DFT results

DFT-PBEsol run on La2Au in P-3m1 finished: mean density of states in a window of roughly ±0.2 eV centred on EF = 0.978 states/eV per atom, polycrystalline shear modulus in the Voigt-Reuss-Hill approximation = 13.15 GPa, VRH Young's modulus = 34.72 GPa, C11 = 46.06 GPa, C12 = 15.36 GPa, C13 = 26.18 GPa
DFT-PBEsol run on Y2CoNiB2N2 in P-4m2 finished: resistivity ρ at 300 K = 21.0 μΩ cm
DFT-PBEsol run on rhombohedral Ca3SiO5 in R3m, no. 160, under biaxial strain of -3.6% in the (10-10) plane finished: frequency of the lowest Γ-point optical mode (negative values denote imaginary frequencies) = 26.45 cm^-1
TASK run on Sr3CaO4 in Cmmm finished: calculated lowest direct bandgap = 4.893 eV
HSE12+SOC run on Cu5InP in P4/mmm finished: mean density of states in a window of roughly ±0.2 eV centred on EF = 0.206 states/eV per atom
vdW-DF-C09 run on NaICl6 in R-3 finished: frequency of the lowest Γ-point optical mode (negative values denote imaginary frequencies) = 58.95 cm^-1
DFT-HSE06 run on HfSnO4 in Cmmm, -0.5% biaxial strain in the (001) plane finished: calculated energy band gap = 4.16 eV
DFT-PBEsol run on tetragonal Pd6WMg in P4/mmm, no. 123 finished: C33 = 270.1 GPa, C44 = 112.8 GPa, Poisson's ratio (Hill) = 0.288, polycrystalline longitudinal elastic wave velocity vl = 5.157 km/s, speed of sound (shear waves, polycrystal) = 2.816 km/s, Debye temperature derived from elastic moduli = 381.4 K
DFT-HSE06 run on tetragonal V2B in I4/mcm, no. 140 finished: calculated energy band gap = 0.00 eV
DFT-PBEsol run on hexagonal AlScB4 in P6/mmm, no. 191, 1/1 SL finished: mean density of states in a window of roughly ±0.4 eV centred on EF = 0.190 states/eV per atom, polycrystalline shear modulus in the Voigt-Reuss-Hill approximation = 132.5 GPa, VRH Young's modulus = 325.6 GPa, C11 = 560.6 GPa, C12 = 57.09 GPa, C13 = 45.73 GPa
DFT-HSE06 run on orthorhombic Sr3SiO in Imma, no. 74 finished: calculated energy band gap = 0.60 eV [experiment: Sr3SiO (Pnma): band gap = 0.84 eV (powder, diffuse reflectance)]
DFT-PBEsol run on monoclinic TiCs2F4Cl2 in C2/m, no. 12, under biaxial strain of -0.8% in the (001) plane (remark: without LO-TO splitting) finished: top zone-centre optical mode = 584 cm^-1
DFT-r2SCAN run on orthorhombic CsBrF2 in Pnnm, no. 58, at 4 GPa finished: relative permittivity εr (electronic contribution, averaged over directions) = 2.696, long-wavelength refractive index n∞ averaged over polarisation directions = 1.642
PET-OMat-S (machine-learned potential) run on AgCuGa in Cc (remark: without LO-TO splitting) finished: top zone-centre optical mode = 190 cm^-1
PET-MAD-S 1.6 (machine-learned potential) run on tetragonal GaRb2F5 in P4/mmm, no. 123 finished: C44 = 14.55 GPa, Poisson's ratio (Hill) = 0.253, polycrystalline longitudinal elastic wave velocity vl = 3.746 km/s, speed of sound (shear waves, polycrystal) = 2.154 km/s, Debye temperature derived from elastic moduli = 268.8 K
DFT-PBEsol run on tetragonal SnPt2Ca in P4/mmm, no. 123 finished: calculated energy band gap = 0.00 eV
r2SCAN+rVV10 run on monoclinic Sc2NiS4 in C2/m, no. 12 (remark: not the ground state) finished: net magnetization = 0.00 μB/atom
DFT-PBEsol run on orthorhombic Ga2InBP3Sb in Amm2, no. 38 finished: me* = 0.26 mₑ
r2SCAN+SOC run on Rh3Ga in P63/mmc finished: V/N = 13.8 Å3/atom
DFT-PBEsol run on chalcopyrite ZnSiP2 in I-42d finished: κl,avg (300 K) = 26.44 W m-1 K-1, lattice thermal conductivity κ⊥ (normal to c) at 300 K = 25.34 W m-1 K-1, c-axis component of the lattice thermal conductivity tensor at 300 K = 28.63 W m-1 K-1, isotopically pure lattice thermal conductivity κ_pure at 300 K, averaged over x, y and z = 27.36 W m-1 K-1
DFT-HSE06 run on orthorhombic Pb2Cs2I2Cl3Br in Amm2, no. 38, [100]–[001] shear strain: +1.8% finished: calculated energy band gap = 2.38 eV
WC run on AlGa3S4Te2 in Cm finished: V/N = 25.3 Å3/atom
DFT-r2SCAN run on tetragonal V2ZrN in P4/nmm, no. 129, at the lattice parameters of ZrTa2N finished: mean density of states in a window of roughly ±0.2 eV centred on EF = 0.912 states/eV per atom
HLE17 run on cubic double perovskite NbAlSr2O6, under biaxial strain of -0.5% in the (110) plane finished: calculated energy band gap = 3.19 eV